crystal, symmetry, system, theory, remark, result, observed
AgAl₃, #65, -, PBEsol, -, ρ_calc 4.813 g/cm^3; mean nearest-neighbour distance 2.827 angstrom; a-axis lattice constant 5.653 angstrom; b-axis lattice constant 8.059 angstrom; lattice parameter c 2.860 angstrom; average Ag-site bond length (12 nearest neighbors) 2.845 angstrom, -
cubic AlSb, -, [001] axis strained uniaxially by +3%, PBEsol, -, bulk modulus K 51 GPa, "unstrained AlSb (zincblende, F-43m): bulk modulus = 57 GPa (EDXD)"
TaHfC₂, #166, keeping the TaNbC₂ lattice, LDA, -, electronic DOS in a window of about ±0.2 eV centered on the Fermi energy 0.260 states/eV per atom; avg. Fermi velocity v_F 7.748 10⁵ m/s, -
TiMoN, #109, -, PBEsol, -, c33 170.6 GPa; c44 91.37 GPa; free-carrier plasma energy averaged over all directions 3.157 eV; Drude ħω_p (ab-plane component) 3.503 eV; intraband plasma energy for polarisation parallel to the c axis 2.314 eV; direction-averaged ρλ 12.80 10⁻¹⁶ Ω m², -
diamond cubic Sn, -, -, LAK, -, electronic DOS in a window of about ±0.4 eV centered on the Fermi energy 0.034 states/eV per atom, -
zinc-blende ZnSe, F-43m, at 1 GPa, PBEsol, -, theoretical energy gap 1.31 eV, ZnSe (F-43m) at ambient pressure: band gap = 2.7 eV (bulk)
ScAlN2, P3m1, -, PW91+SOC, -, theoretical energy gap 3.30 eV, -
zinc blende GaP, -, -, GW (G₀W₀@PBE), -, theoretical energy gap 2.17 eV, "band gap = 2.25 eV (zincblende, indirect)"
rock salt SrS, #225, biaxially strained by +1.2% in the (001) plane, GW (G₀W₀@LDA), -, theoretical energy gap 4.06 eV, "unstrained SrS (face-centred cubic, Fm-3m): band gap = 4.3 eV"
CoOsAl2, P4/mmm, -, PBEsol, -, bulk modulus K 222 GPa, -
TaNbMo, #156, -, optB88-vdW, -, formation energy from the elements -0.09 eV atom⁻¹, -
GeC, #166, biaxially strained by -1.2% in the (0001) plane, MACE-MPA-0 (machine-learned potential), -, strain-induced change in total energy 4.682 meV atom⁻¹; mean biaxial stress (tension positive) -4.964 GPa, -
K2NaRhF6, Fm-3m, -, r2SCAN, -, CBM effective mass 2.03 m0, -
ZrVC₂, #123, keeping the TiVC₂ lattice, PBEsol, -, electronic DOS in a window of about ±0.2 eV centered on the Fermi energy 0.373 states/eV per atom; avg. Fermi velocity v_F 4.679 10⁵ m/s, -
NiCu, #123, keeping the AuCu lattice, MS2, -, magnetization M 0.31 μB/atom, -
TaZr2NbN4, P-6m2, -, PET-MAD-S 1.6 (machine-learned potential), -, lowest zone-centre optic mode frequency (negative when imaginary) 106.9 cm⁻¹, -
Mg₃S₂Se, #119, -, PBE0@PBE, -, theoretical energy gap 4.66 eV, -
Pt, Fm-3m, +4.5% uniaxial strain along [110], MEAM (force field), -, strain-induced change in total energy 14.04 meV atom⁻¹; uniaxial stress (tension positive) 6.155 GPa, -
rock salt BaTe, -, pressurized to 3 GPa, PBEsol, -, a-axis lattice constant 6.770 angstrom; ρ_calc 5.671 g/cm^3; mean nearest-neighbour distance 3.385 angstrom; shortest Ba nearest-neighbour distance 3.385 angstrom; maximum first-shell bond length around barium 3.385 angstrom; change in cell volume -7.529 %, "BaTe (Fm-3m) at ambient pressure: density = 5.13 g/cm³ (298 K); BaTe (cF8, Fm-3m) at ambient pressure: a = 7 Å"
ordered Mg₀.₅Zn₀.₅O, #123, -, PBE, -, theoretical energy gap 1.49 eV, "Mg0.5Zn0.5O (alloy): band gap = 4.5 eV (film, metastable solid solution)"
L12 LaPd₃, #221, -, LDA+SOC, -, electronic DOS in a window of about ±0.2 eV centered on the Fermi energy 0.236 states/eV per atom; avg. Fermi velocity v_F 7.497 10⁵ m/s, -
rock salt NaF, -, -, PBE, -, theoretical energy gap 6.12 eV, optical gap = 10.6 eV (lowest absorption peak)
ω-Ti, -, pressurized to 3 GPa, LAK, "doubtful: the average over energy may be far from the value at the Fermi level itself, and can even change the other way", electronic DOS in a window of about ±0.2 eV centered on the Fermi energy 0.667 states/eV per atom, -
tetragonal TiH₂, -, pressurized to 2.5 GPa, r2SCAN, -, room-temperature resistivity 20.8 μΩ-cm, "TiH2 (Fm-3m) at ambient pressure: resistivity = 71 μΩ cm (polycrystal, 298 K, AC impedance at 10 Hz)"
Nb₂Si₂C₃, #139, -, PBEsol, -, atomic volume 11.2 Å³/atom, -
WTaAl₂, #123, keeping the TiTaAl₂ lattice, PBEsol+SOC, -, electronic DOS in a window of about ±0.2 eV centered on the Fermi energy 0.654 states/eV per atom; avg. Fermi velocity v_F 4.385 10⁵ m/s, -
rock salt PbSe, -, biaxially strained by +2.25% in the (001) plane, LDA, doubtful: the gap is so narrow that the bands may be inverted, CBM effective mass 0.11 m0, "unstrained PbSe (NaCl type, Fm-3m): electron mass = 0.3 m_e (300 K, density-of-states)"
cristobalite-type BPO4, I-4, +0.5% biaxial strain in the (001) plane, PBEsol, -, bulk modulus K 56 GPa, "BPO4 (I-4): bulk modulus = 56 GPa (powder, high-pressure X-ray diffraction)"
fluorite-type SrCl2, Fm-3m, +3% biaxial strain in the (001) plane, PET-OMat-S (machine-learned potential), without LO-TO splitting, highest Γ-point phonon frequency 175 cm⁻¹, -
AlB2-type ScB2, P6/mmm, "+1.6% biaxial strain in the (10-10) plane, other dimensions held", r2SCAN, -, λ_e-ph 0.335; conduction-electron mean free path at room temperature 12.09 nm, -
CuAu-type In₀.₅Ga₀.₅P, -, "+2% equibiaxial strain in (001), other strain components zero", PBE, -, CBM effective mass 0.07 m0, "In0.5Ga0.5P (alloy, F-43m): electron mass = 0.092 m_e (film, optically detected cyclotron resonance)"
BN, F-43m, -, PW91, -, atomic volume 5.9 Å³/atom, volume = 5.91 Å³/atom (diffraction)